First-principles data

Compound, Symmetry, Theory, Result, experiment
beta-strontium cyanamide, -, AM05, lattice constant a 3.972 Å; lattice constant c 15.053 Å, "a = 3.973, c = 15.028 Å (293 K, diffraction)"
barium iridate, "Pm-3m, no. 221", r2SCAN+D3, lattice constant a 4.015 Å, a = 4.101 Å (diffraction)
AlB2-type zirconium diboride, -, BEEF-vdW, lattice constant a 3.171 Å; lattice constant c 3.544 Å, "a = 3.169, c = 3.53 Å (hexagonal)"
zircon dysprosium vanadate, -, revPBE, lattice constant a 7.252 Å; lattice constant c 6.342 Å, "a = 7.09, c = 6.27 Å (ZrSiO4 type)"
Cs2ZnGe3Se8, P212121, HSE06+D3, lattice constant a 7.501 Å; lattice constant b 12.207 Å; lattice constant c 17.472 Å, "a = 7.576, b = 12.619, c = 17.654 Å (293 K, diffraction, on the paper's own axes)"
ReO3-type scandium fluoride, -, SCAN, lattice constant a 4.018 Å, "a = 4.016 Å (single crystal, 300 K, synchrotron X-ray diffraction)"
Cs2Ba3P4O14, "P212121, no. 19", r2SCAN+D4, lattice constant a 8.995 Å; lattice constant b 9.573 Å; lattice constant c 18.737 Å, "a = 9.017, b = 9.606, c = 18.689 Å (296 K, diffraction, on the paper's own axes)"
K2Mn(SO4)2·2H2O, "P-1, no. 2", GGA-PBE, lattice constant a 6.665 Å; lattice constant b 7.578 Å; lattice constant c 10.850 Å; cell angle α 72.46 degrees; cell angle β 73.68 degrees; cell angle γ 68.87 degrees, -
chalcopyrite LiGaTe2, I-42d, MS2, lattice constant a 6.329 Å; lattice constant c 11.849 Å, "a = 6.338, c = 11.701 Å (chalcopyrite, 300 K, powder XRD)"
Tm2S3, Ia-3, r2SCAN+D3, lattice constant a 12.431 Å, a = 12.489 Å (diffraction)
Mo2C, Pbcn, PBE0, lattice constant a 4.691 Å; lattice constant b 5.998 Å; lattice constant c 5.186 Å, "a = 4.731 Å (powder XRD, on the paper's own axes)"
witherite (barium carbonate), -, r2SCANh, lattice constant a 6.404 Å; lattice constant b 5.321 Å; lattice constant c 8.927 Å, "a = 5.31 Å (oP20, on the paper's own axes)"